| crystal | space group | case | method | remark | result | measured |
|---|---|---|---|---|---|---|
| β-UO3 | - | - | PBE0 | - | formation energy -3.25 eV per atom | formation enthalpy -1220 kJ/mol, or -3.161 eV/atom (β) |
| ZrSiO4 | I41/amd | - | MS2 | - | isotropic shear modulus 103 GPa; isotropic Young's modulus 268 GPa; isotropic Poisson's ratio 0.299; elastic constant C11 406 GPa; elastic constant C12 64.5 GPa; elastic constant C13 154 GPa | shear modulus 109 GPa (zircon, single crystal, 298 K, isotropic average, nonmetamict), Young's modulus 226 GPa (zircon, ceramic, 293 K, sintered thin rods), Poisson's ratio 0.25 (zircon, 298 K), C11 423.7 GPa (zircon, single crystal, set iii of three), C12 69.7 GPa (zircon, single crystal, 298 K, nonmetamict), C13 149.5 GPa (ultrasonic pulse superposition and phase comparison) |
| tetragonal NaBH4 | P4_2/nmc, tetragonal | structure from r2SCAN relaxation | AFQMC | in a supercell of 24 atoms, carried to the infinite crystal by the RPA | volume 8.8 Å³ per atom | - |
| C40 CrSi2 | P6222 | - | MS2 | - | formation energy -0.17 eV per atom | formation enthalpy -80 kJ/mol (298 K) |
| NaCl-type YbS | - | - | B3LYP | - | volume 24.2 Å³ per atom | volume 22.87 Å³/atom (diffraction) |
| cesium mercury tin selenide Cs2HgSn3Se8 | P2_12_12_1, orthorhombic | - | HSE06+D3 | - | volume 31.8 Å³ per atom | volume 33.20 Å³/atom (293 K, diffraction) |
| strontium niobium oxide Sr5Nb4O15 | P-3c1, trigonal | - | DFT-HSE06 | - | formation energy -3.03 eV per atom | - |
| magnetite (Fe3O4) | - | - | DFT-PBE | - | elastic constant C33 232 GPa; elastic constant C44 60.6 GPa; elastic constant C66 60.6 GPa | C44 98.7 GPa (magnetite, spinel, single crystal, 298 K) |
| rock-salt EuS | - | - | BLYP | - | bulk modulus 45 GPa | bulk modulus 61.5 GPa (NaCl-type (B1), X-ray diffraction under pressure) |
| La2ZrS5 | Pnma | - | DFT-PBEsol | - | lattice constant a 11.290 Å; lattice constant b 8.190 Å | a = 11.478, b = 8.201, c = 7.38 Å (100 K, diffraction, on the paper's own axes) |
| langasite-type Ca3Ga3TaSi2O14 | - | - | DFT-r2SCAN | - | volume 12.3 Å³ per atom | volume 12.35 Å³/atom (diffraction) |
| rubidium gold iodide RbAuI3 | C2/m, monoclinic | - | r²SCANh | - | formation energy -0.81 eV per atom | - |
| K3CdB5O10 | P2_1/c, monoclinic | structure from r2SCAN relaxation | G₀W₀@r²SCAN | - | calculated band gap 7.11 eV | - |
| orthorhombic CrB | - | - | optB88-vdW | - | formation energy -0.47 eV per atom | formation enthalpy -75.4 kJ/mol, or -0.391 eV/atom (orthorhombic) |
| chalcopyrite AgGaS2 | I-42d, tetragonal | - | RPBE | - | calculated band gap 0.97 eV | band gap 2.55 eV (chalcopyrite) |
| indium vanadium oxide InVO4 | Cmcm, orthorhombic | - | PBE+D3, Reuss's bound, as under hydrostatic pressure | - | bulk modulus 73 GPa | bulk modulus 69 GPa (powder, synchrotron X-ray diffraction in a diamond-anvil cell) |
| alpha-V2O5 | Pmmn, orthorhombic | - | r²SCAN+D4 | - | lattice constant a 3.535 Å; lattice constant b 11.542 Å; lattice constant c 4.278 Å | a = 11.52 Å (oP14, on the paper's own axes) |
| scheelite-type SrMoO4 | - | - | AM05 | without LO-TO splitting | highest zone-center phonon frequency 887 cm⁻¹ | highest zone-centre phonon 888 cm⁻¹ (spontaneous Raman) |
| TiOCl | Pmmn, orthorhombic | - | DFT-PBEsol | - | lattice constant a 3.207 Å; lattice constant b 3.970 Å; lattice constant c 7.982 Å | a = 3.786, c = 8.045 Å (orthorhombic undistorted, diffraction, on the paper's own axes) |
| C14 HfAl2 | P6_3/mmc, hexagonal | - | DFT-r2SCAN | - | lattice constant c 8.657 Å | a = 5.241, c = 8.674 Å (powder X-ray diffraction) |
| barium yttrium indium selenide Ba2YInSe5 | Cmc2_1, orthorhombic | geometry optimized at the r²SCAN+rVV10 level | r²SCAN with spin-orbit coupling | - | calculated band gap 1.51 eV | band gap 2.31 eV (powder, diffuse reflectance) |
| kieserite-type FeSO4·H2O | - | - | HSE06+D3 | D3 may have made this false | formation energy -1.47 eV per atom | formation enthalpy -1243 kJ/mol for FeH2SO5, or -1.432 eV/atom (298.15 K, compiled experimental value) |
| B20 PtAl | - | - | DFT-PBE | - | formation energy -1.04 eV per atom | formation enthalpy -47.95 kcal/mol (298 K) |
| thallium tantalum sulfide TlTaS3 | Pnma, orthorhombic | structure from r2SCAN relaxation | PBE0 | - | calculated least direct gap 1.77 eV | band gap 0.78 eV (chain structure of edge-sharing double octahedra, powder, optical measurement) |